{"formula": "orthorhombic Hf2TiGeO8", "sg": "Pmmm, orthorhombic", "case": "neutral vacant Hf site (Vac_Hf) (site 1 of 2), 36-atom host supercell", "xc": "r2SCAN meta-GGA", "remark": "doubtful", "net spin moment of the cell [μB]": 4, "largest spin moment on one atom [μB]": 0.616}
{"formula": "triclinic niobium vanadium gallium fluoride Nb2VGa3F18", "sg": "P-1, triclinic", "xc": "GGA-PBEsol", "density [g/cm³]": 3.261, "mean distance to the nearest neighbour [Å]": 1.935, "lattice constant a [Å]": 6.241, "lattice constant b [Å]": 7.972, "lattice constant c [Å]": 9.102, "mean distance from Nb to its 6 nearest neighbours [Å]": 1.908}
{"formula": "orthorhombic scandium bismuth oxide ScBiO3", "sg": "Pnma, orthorhombic", "expt.": "ScBiO3 (C2): volume 13.73 Å³/atom (diffraction)", "xc": "r2SCAN meta-GGA", "volume [Å³/atom]": 13.1}
{"formula": "(10-11) rhombohedral Ag-In compound Ag7In6 surface", "sg": "R-3m, rhombohedral", "case": "d_slab = 14.4 Å", "xc": "GGA-PBEsol", "density of states within about 0.2 eV of the Fermi level [states/eV per atom]": 0.285}
{"formula": "Mg3AgCu2", "sg": "P4/mmm", "case": "neutral C interstitial, 24-atom cell, from the pure elements", "xc": "r2SCAN-L", "remark": "doubtful: it includes the strain energy of another functional's geometry", "formation energy [eV]": 1.59}
{"formula": "Ta3Al", "sg": "Pm-3n", "case": "Nb substituting for Ta, 1 in 24", "xc": "GGA-PBEsol", "substitution energy [eV]": -0.11}
{"formula": "hexagonal La-Ir compound LaIr", "sg": "P63/mmc, hexagonal", "case": "Sr substitutional on La (Sr_La), sublattice concentration 1/16", "xc": "r2SCAN meta-GGA", "lattice constant a [Å]": 4.492, "lattice constant c [Å]": 5.750, "mean distance from the doped site to its 6 nearest neighbours [Å]": 3.026, "change in volume per atom [%]": 0.180}
{"formula": "trigonal hafnium palladium telluride HfPd2Te6", "sg": "P-3m1, trigonal", "case": "Mo substitutional on Pd (Mo_Pd), sublattice concentration 1/8", "xc": "HSE06+D3(BJ)", "substitution energy [eV]": 1.28}
{"formula": "(100) orthorhombic copper tantalum oxide CuTa2O6 surface", "sg": "Imm2, orthorhombic", "case": "d_slab = 11.3 Å", "xc": "r2SCAN meta-GGA", "largest spin moment on one atom [μB]": 0.645}
{"formula": "rhombohedral francium rubidium silver antimonide FrRb2Ag3Sb2", "sg": "R-3m, rhombohedral", "case": "neutral antisite Sb on the Ag sublattice (Sb_Ag), vs. pure elements, 32 atoms/cell", "xc": "GGA-PBEsol", "remark": "doubtful", "formation energy [eV]": 0.76}
{"formula": "(11-20) rhombohedral zinc oxide ZnO surface", "sg": "R3m, rhombohedral", "case": "d_slab = 6.4 Å", "expt.": "ZnO (P63mc): electron affinity 4.38 eV ((11-20) face)", "xc": "DFT-LDA", "electron affinity [eV]": 4.32}
{"formula": "CuInHf2O6", "sg": "R3", "case": "neutral Hf interstitial, 70-atom cell, from the pure elements", "xc": "vdW-DF-cx", "remark": "doubtful: it includes the strain energy of another functional's geometry", "formation energy [eV]": 0.14}
{"formula": "NbSe2I2", "sg": "C2/m", "case": "sheet, 2 layers", "xc": "rev-vdW-DF2", "cleavage energy [J/m2]": 0.23}
{"formula": "Au4Cu", "sg": "I4/mmm", "case": "(101) surface, 8.5 Å film", "xc": "HSE06 hybrid DFT", "density of states within about 0.2 eV of the Fermi level [states/eV per atom]": 0.277}
{"formula": "V8Au", "sg": "I4/mmm", "case": "(101) surface, 5.8 Å film", "xc": "r2SCAN meta-GGA", "work function [eV]": 3.86}
{"formula": "monoclinic indium aluminum arsenide In3Al2As5", "sg": "C2/m, monoclinic", "case": "neutral vacant In site (Vac_In) (site 2 of 2), vs. pure elements, 30 atoms/cell", "xc": "r2SCAN meta-GGA", "formation energy [eV]": 1.49}
{"formula": "trigonal hafnium titanium telluride Hf2TiTe6", "sg": "P-3m1, trigonal", "case": "neutral vacant Ti site (Vac_Ti), 36-atom host supercell", "xc": "HSE06+D3(BJ)", "remark": "doubtful: the run may have ended in a false, metastable or unconverged electronic or spin state", "density of states within about 0.4 eV of the Fermi level [states/eV per atom]": 0.228}
{"formula": "tetragonal palladium fluoride PdF4", "sg": "I41md, tetragonal", "case": "Au substitutional on Pd (Au_Pd), sublattice concentration 1/8", "xc": "r2SCAN meta-GGA", "substitution energy [eV]": 2.10}
{"formula": "(10-10) trigonal scandium hafnium nitride ScHf2N3 surface", "sg": "P-3m1, trigonal", "case": "d_slab = 8.2 Å", "xc": "r2SCAN meta-GGA", "mean distance to the nearest neighbour [Å]": 2.091, "distance between the film's outermost nuclei [Å]": 7.083, "shortest distance between two atoms [Å]": 1.951}
{"formula": "tetragonal Ru-Cu-Al compound Ru4CuAl5", "sg": "P4/mmm, tetragonal", "xc": "GGA-PBEsol", "bulk modulus [GPa]": 196}
{"formula": "(001) tetragonal hafnium niobium carbide Hf2NbC3 surface", "sg": "I4/mmm, tetragonal", "case": "d_slab = 13.6 Å", "xc": "HSE06 hybrid DFT", "remark": "doubtful", "work function [eV]": 3.44}
{"formula": "Ba-Ga-Al compound BaGa2Al4", "case": "thin (110)-oriented layer, approximately 9 Å thick, indexed in the unit cell of the ordered structure", "xc": "r2SCAN meta-GGA", "remark": "doubtful", "density of states within about 0.2 eV of the Fermi level [states/eV per atom]": 0.333}
{"formula": "hexagonal gadolinium copper tin sulfide Gd3CuSnS7", "sg": "P63, hexagonal", "case": "neutral vacant S site (Vac_S) (site 1 of 3), vs. pure elements, 24 atoms/cell", "xc": "GGA-PBEsol", "formation energy [eV]": 1.42}
{"formula": "Mn3Ge", "sg": "I4/mmm", "case": "Ni substituting for Mn (site 1 of 2), 1 in 24", "xc": "r2SCAN meta-GGA", "remark": "doubtful", "density of states within about 0.4 eV of the Fermi level [states/eV per atom]": 0.599, "spin polarisation near the Fermi level [%]": -22.81, "net spin moment of the cell [μB]": 16.2, "largest spin moment on one atom [μB]": 3.735}
{"formula": "Ta2WTe4S2", "sg": "Cm", "xc": "r2SCAN+D3(BJ)", "density [g/cm³]": 8.534, "mean distance to the nearest neighbour [Å]": 2.564, "lattice constant a [Å]": 14.55, "lattice constant b [Å]": 3.528, "lattice constant c [Å]": 9.512, "β of the conventional cell [°]": 116.8}
{"formula": "fergusonite LuNbO4", "sg": "C2/c, monoclinic", "case": "Er substitutional on Lu (Er_Lu), sublattice concentration 1/4", "xc": "MS-B86bl", "net spin moment of the cell [μB]": 3, "largest spin moment on one atom [μB]": 2.885}
{"formula": "(100) orthorhombic SnGeSSe surface", "sg": "Pmmn, orthorhombic", "case": "d_slab = 4.0 Å", "xc": "HISS", "ionization potential [eV]": 5.43}
{"formula": "Ag8AlGa5", "sg": "Pm", "xc": "HSE06 hybrid DFT", "density of states within about 0.4 eV of the Fermi level [states/eV per atom]": 0.255, "energy of mixing from Ag4Al3 and Ag4Ga3 in the R3m structure [meV/atom]": 1.533}
{"formula": "(001) cubic Ag-Al compound AgAl surface", "sg": "Fd-3m, cubic", "case": "d_slab = 6.0 Å", "xc": "GGA-PBEsol", "remark": "doubtful", "work function [eV]": 4.39}
{"formula": "tetragonal W-Re-Sn compound WReSn", "sg": "I4/mmm, tetragonal", "xc": "MS-PBEl", "remark": "doubtful", "density of states within about 0.4 eV of the Fermi level [states/eV per atom]": 0.412}
{"formula": "Sr-Zr-Pt compound SrZrPt2", "case": "thin (110)-oriented layer, roughly 10 angstroms thick, using the ordered phase's crystallographic axes, outermost strontium atoms replaced by barium", "xc": "GGA-PBEsol", "computed band gap [eV]": 0.00}
{"formula": "strontium indium nitride SrInN", "case": "thin (100)-oriented layer, roughly 10 angstroms thick, using the ordered phase's crystallographic axes, outermost indium atoms replaced by silver", "xc": "GGA-PBEsol", "mean distance to the nearest neighbour [Å]": 2.188, "height between the outermost atoms [Å]": 7.364, "distance from a replaced site to the nearest atom of the rest of the film [Å]": 2.053}